DFT (PBE) predicts that rhombohedral CdZnSi2O6 [R3] has a formation energy of -2.02 eV per atom.

rev-vdW-DF2 gives Bi3SbTe6 [Pm] (-2.4% uniaxial strain along [100]) a calculated band gap of 0.22 eV.

PET-OMat-S (machine-learned potential) gives tetragonal ZrRuCoSi2 [I-4m2] a shear modulus (Hill average) of 87.93 GPa, a Young's modulus (Hill average) of 226.3 GPa, an elastic constant C11 of 280.1 GPa, an elastic constant C12 of 131.0 GPa, an elastic constant C13 of 118.3 GPa and an elastic constant C33 of 296.8 GPa.

PET-MAD-S 1.6 (machine-learned potential) gives trigonal Al3PAsSb [P3m1] (lattice fixed to that of Ga3PAsSb) (remark: without LO-TO splitting) a highest zone-center phonon frequency of 422 cm⁻¹.

HSE06 hybrid DFT predicts that SnSi4C5 [P3m1] (-3.6% biaxial strain in the (0001) plane) has a calculated band gap of 0.99 eV.

DFT (PBE) gives rock salt cadmium telluride [Fm-3m] a transverse speed of sound in a polycrystal of 1.696 km/s and an elastic Debye temperature of 184.0 K. In the lab, CdTe (phase not stated) shows a Debye temperature of 158 K (low-temperature limit). In the lab, CdTe (zincblende, F-43m) shows a transverse speed of sound of 1.7 km/s (300 K).

DFT (PBE) predicts that rhombohedral In2Al2AsSb3 [R3m] (remark: without LO-TO splitting) has a highest zone-center phonon frequency of 333 cm⁻¹.

revPBE gives hexagonal KZnP [P6_3/mmc] a lowest optical phonon at the zone centre (negative if imaginary) of 48.79 cm⁻¹.

DFT (PBE) gives tetragonal PbRuO4 [P-42_1m] ((100) biaxial strain, ε = -3%) (remark: doubtful: the average over energy may be far from the value at the Fermi level itself, and can even change the other way) a density of states within about 0.4 eV of the Fermi level of 0.433 states/eV per atom.

r2SCAN meta-GGA gives tetragonal lead scandium tantalate [P4/mmm] (at p = 2 GPa) a change in volume of -1.115 %.

DFT (PBEsol) gives SnO2 [P42/nmc] (remark: doubtful) a mean electronic relative permittivity of 5.679 and a long-wavelength refractive index (mean over directions) of 2.383. Experimentally, SnO2 (P42/mnm) has a refractive index of 2 (mean index). Experimentally, SnO2 (rutile, P42/mnm) has an electronic permittivity of 3.92 (low temperature).

HSE06@PBE gives InGaO3 [R32] a calculated band gap of 3.20 eV. When InGaO3 (β-Ga2O3 type, C2/m) is measured, the band gap is 3.3 eV (approximate).

PW91 gives cubic BZO [Pm-3m] (ε_[110] = -2.4%, uniaxial) a mean electron effective mass of 0.50 electron masses.

DFT (PBEsol) gives In5GaPAs5 [Cm] a lattice constant a of 15.69 Å, a lattice constant b of 4.223 Å, a lattice constant c of 10.08 Å, a density of 5.424 g/cm³, a mean distance to the nearest neighbour of 2.551 Å and a β of the conventional cell of 105.7 °.

PBE+D3(BJ) gives trigonal In3GaSe2S2 [P3m1] ((0001) biaxial strain, ε = -1.5%) a calculated smallest direct gap of 0.719 eV.

DFT (PBEsol) predicts that orthorhombic HfTi2SiO8 [Pmm2] has a formation energy of -3.11 eV per atom.

PBE+U predicts that Pb2VO4 [P42/mbc] has a volume of 16.7 Å³ per atom.

DFT (PBE) gives fcc Ir [Fm-3m] a volume of 14.5 Å³ per atom. In the lab, it shows a volume of 14.15 Å³/atom (diffraction).

r²SCAN+D3(BJ) gives orthorhombic AlB5As6 [Amm2] a hole mass (harmonic mean over directions) of 0.509 m_e.

PET-OMAD-S (machine-learned potential) gives hexagonal ScAuGe [P6_3mc] ((11-20) biaxial strain, ε = +2%) an energy relative to the unstrained cell of 6.210 meV/atom and a mean in-plane stress, positive in tension of 2.629 GPa.

PBE+U predicts that monoclinic KMn4O8 [C2/m] has a net magnetic moment of 1.00 μB per atom.

DFT (PBEsol) gives Zr5TiN6 [C2/m] (+1.5% uniaxial strain along [001]) a volume of 11.5 Å³ per atom.

PET-OMat-S (machine-learned potential) gives rhombohedral CoNi3 [R-3m] (ε_[0001] = -0.5%, uniaxial) an energy relative to the unstrained cell of 0.278 meV/atom and a uniaxial stress, positive in tension of -1.677 GPa.

DFT (PBEsol) gives tetragonal BaCaHf2O6 [P4/mmm] (remark: doubtful: it includes the strain energy of another functional's geometry) a formation energy of -3.41 eV per atom.

DFT (PBEsol) gives cubic Ni2MnHg [Fm-3m] (remark: without LO-TO splitting) a highest zone-center phonon frequency of 227 cm⁻¹.

DFT (PBE) predicts that tetragonal TiNbN2 [P4/mmm] (ε_[001] = +0.8%, uniaxial) has a volume of 10.4 Å³ per atom.

rSCAN gives diamond-cubic Ge [Fd-3m] a shear modulus (Hill average) of 54.61 GPa, a Young's modulus (Hill average) of 130.7 GPa, an elastic constant C11 of 126.1 GPa, an elastic constant C12 of 44.83 GPa and an elastic constant C44 of 66.56 GPa. In experiments on it, the shear modulus is 54.8 GPa, the Young's modulus is 128 GPa, the C11 is 129.2 GPa (diamond, single crystal), the C12 is 49.23 GPa and the C44 is 68.16 GPa.

MS2 predicts that monoclinic InAl2GaPAs3 [Pm] ((001) biaxial strain, ε = +0.5%) (remark: doubtful) has a hole mass (harmonic mean over directions) of 0.228 m_e.

rSCAN predicts that trigonal Pt2AgCuAl12 [P3m1] (at p = 20 GPa) has a calculated band gap of 0.00 eV.

PET-OMAD-S (machine-learned potential) gives trigonal InGa2N3 [P3m1] a formation energy of -0.34 eV per atom.

PBE0@PBE gives 6H-silicon carbide a calculated band gap of 3.56 eV. Experimentally, SiC (P63mc) has a band gap of 2.86 eV (α (mainly 6H), 298 K).

DFT (PBEsol) predicts that tetragonal PZT 50/50 [P4mm] (remark: doubtful) has a mean electron effective mass of 0.84 electron masses.